DFT results

| Formula | Symmetry | experimental value | Theory | Volume [Å3/atom] |
|---|---|---|---|---|
| GaIr | Pnma, no. 62 | GaIr (Pm-3m): volume 13.55 Å³/atom (diffraction) | PET-OMat-S (machine-learned potential) | 15.5 |
| cubic cadmium selenide | F-43m, no. 216 | CdSe (P63mc): volume 28.05 Å³/atom (diffraction) | PET-OMat-S (machine-learned potential) | 29.9 |